Calculated properties

r2SCAN gives La6FeSn2 (space group Fm-3m) a density of 6.73 g/cm3, an energy above the convex hull of competing phases of 30 meV/atom, an E_coh of 4.33 eV/atom and a density of states at the Fermi level of 0.66 per eV per atom.
r2SCAN predicts that Dy3Au3As4 (space group I-43d) has a density of 10.76 g/cm3 and an energy above the convex hull of competing phases of 136 meV/atom.
r2SCAN gives the (001) surface of TiCo2Al5 (space group I4/mmm) a γ_surf of 1.85 J m-2.
r2SCAN gives columbite MgNb2O6 a formation energy per atom of -2.99 eV/atom. When it is measured, the formation enthalpy is -2576 kJ/mol, or -2.966 eV/atom (powder, DSC heat of reaction of MgO with Nb2O5).